Calculations on orthorhombic RhSi with DFT (r2SCAN) yield a theoretical density of 7.967 g/cm3, an avg. NN distance r$_{NN}$ of 2.409 angstrom, an a-axis length of 5.543 angstrom, a lattice parameter b of 3.086 angstrom, a lattice constant c of 6.384 angstrom and a mean nearest-neighbour (NN) distance of silicon for a coordination number of 8 of 2.505 angstrom. In experiments on it, the density is 8.071 g/cm³ (MnP type, X-ray density) and a = 5.553 Å (powder, on the paper's own axes).
Calculations on a freestanding sheet of Bi1 Sb1 Se3 (two layers, parallel, Se over a deeper Se) with rev-vdW-DF2 (remark: doubtful) yield a valence band maximum below the vacuum level of 5.60 eV.
Calculations on hexagonal Ag1 Co1 [P$\bar{6}$m2, No. 187] with DFT-PBE yield an a-axis length of 2.714 angstrom, a lattice constant c of 4.583 angstrom, a theoretical density of 9.475 g/cm3, an avg. NN distance r$_{NN}$ of 2.714 angstrom and a mean nearest-neighbour (NN) distance of silver for a coordination number of 12 of 2.745 angstrom.
Calculations on monoclinic Fe1 Mn1 O8 S2 [C2/m, No. 12] (1 + 1 superlattice) with LAK yield a largest on-site spin moment of 4.599 μ_B.
Calculations on Co2Ni2GeSi3 [Pm] with DFT-PBEsol yield an average volume per atom of 11.9 Å³ per atom.
Calculations on a freestanding sheet of I1 Lu1 P1 Tl1 (two layers, turned 180°, Tl over I) with rev-vdW-DF2 yield a bilayer binding energy of 0.147 J/m2.
Calculations on a sheet of GeSe2 (two layers, turned 180°, Se over Se) with r2SCAN+D3(BJ) yield a valence band maximum below the vacuum level of 5.86 eV.
With PET-OMat-S+D3(BJ) (machine-learned potential), we obtain for a freestanding sheet of Br1 P1 Zn2 (two layers, parallel, Br over Zn) a bilayer binding energy of 0.278 J/m2.
With DFT-PBE, we obtain for hexagonal In1 Sc2 [P6$_3$/mmc, No. 194] a computed band gap of 0.00 eV.
With rev-vdW-DF2, we obtain for trigonal Ge2 S3 Se4 Sn2 Te1 [P3m1, No. 156] (2 + 2 superlattice) an average volume per atom of 23.8 Å³ per atom.
Calculations on orthorhombic Ta2 Ti1 W2 Zr1 [Pmna, No. 53] (2 + 2 superlattice) with PET-OMAD-S (machine-learned potential) yield an average volume per atom of 17.6 Å³ per atom.
Calculations on a sheet of TaSTe (two layers, turned 180°, S over Te) with PBE+D3(BJ) yield an a-axis length of 3.486 angstrom, an avg. NN distance r$_{NN}$ of 2.577 angstrom, a thickness between the outermost atoms of 10.26 angstrom and a center-to-center interlayer distance of 6.886 angstrom.
With PBE+D3(BJ), we obtain for a freestanding sheet of Ga2 S1 Se1 (two layers, parallel, S over Se) a computed E$_g$^dir of 1.871 eV.
Calculations on a sheet of MoTe2 with PET-OMAD-S (machine-learned potential) (remark: doubtful: it includes the strain energy of another functional's geometry) yield an E$_{form}$ of -0.22 eV atom⁻¹.
Calculations on monoclinic Co1 Fe1 P1 S1 Sb2 [Pm, No. 6] (1 + 1 superlattice) with PET-OMat-S (machine-learned potential) yield an E$_{form}$ of -0.26 eV atom⁻¹.
With DFT-PBE, we obtain for ScGaN2 [C2/m] (remark: doubtful: it includes the strain energy of another functional's geometry) an E$_{form}$ of -0.91 eV atom⁻¹.
With DFT (LDA), we obtain for a sheet of MoS2 (two layers, parallel, S over a hollow) (remark: doubtful) a conduction band minimum below the vacuum level of 4.40 eV.
With r2SCAN+rVV10+SOC, we obtain for a freestanding sheet of S2 W1 (two layers, turned 180°, S over W) a conduction band minimum below the vacuum level of 4.05 eV.
With r2SCAN+rVV10, we obtain for a sheet of NbS2 a workfunction of 6.22 eV.
With DFT (LDA), we obtain for a freestanding sheet of Br1 Cl1 Ni1 a total magnetic moment per atom of 0.67 μ_B/atom.
With r2SCAN+rVV10, we obtain for a sheet of ScSbTe3 (two layers, turned 180°, Te over Te) (remark: doubtful: the gap is so narrow that the bands may be crossed or inverted) a computed band gap of 0.11 eV.
Calculations on orthorhombic Au1 Rb1 Te1 [Pmma, No. 51] with DFT-PBEsol yield an E$_{form}$ of -0.62 eV atom⁻¹.
With DFT-PBEsol, we obtain for trigonal Mn3 Pb1 Sn1 V3 [P3m1, No. 156] (2 + 2 superlattice) a total magnetic moment per atom of 0.35 μ_B/atom.
Calculations on tetragonal Al6 Au1 Sn1 [P4/nmm, No. 129] (2 + 2 superlattice) with DFT-PBEsol yield an E$_{form}$ of -0.01 eV atom⁻¹.
With MACE-MPA-0 (machine-learned potential), we obtain for trigonal C2 Mo1 Ti2 W1 [P3m1, No. 156] (1 + 1 superlattice) a compression modulus of 261 GPa.
Calculations on SiSe2 [I-42d] with PET-OMat-S (machine-learned potential) yield an average volume per atom of 27.8 Å³ per atom. As measured, SiSe2 (Ibam) has a volume of 28.25 Å³/atom (diffraction).
Calculations on a freestanding sheet of Bi2 Ge1 Se1 Te3 (two layers, turned 180°, Se over a deeper Te) with DFT (LDA) (remark: doubtful) yield a workfunction of 4.36 eV.
Calculations on a freestanding sheet of O2 W1 with DFT-PBE (remark: doubtful: it includes the strain energy of another functional's geometry) yield an E$_{form}$ of -1.97 eV atom⁻¹.
With SCAN, we obtain for tetragonal Ge1 Pb1 Si1 Sn1 [P$\bar{4}$m2, No. 115] (2 + 2 superlattice) (remark: doubtful: it includes the strain energy of another functional's geometry) an E$_{form}$ of 0.24 eV atom⁻¹.
With MACE-MPA-0 (machine-learned potential), we obtain for tetragonal H4 Hf1 Ti1 [P4/mmm, No. 123] (1 + 1 superlattice) (remark: doubtful: it relaxed to a cell whose proportions differ from the given one's by over 8%) an E$_{form}$ of -0.56 eV atom⁻¹.
Calculations on TaNbCN [Pm] with DFT-PBEsol yield an E$_{form}$ of -0.83 eV atom⁻¹.
With SevenNet-l3i5 (machine-learned potential), we obtain for trigonal Al1 Na1 S2 [P3m1, No. 156] an average volume per atom of 24.2 Å³ per atom.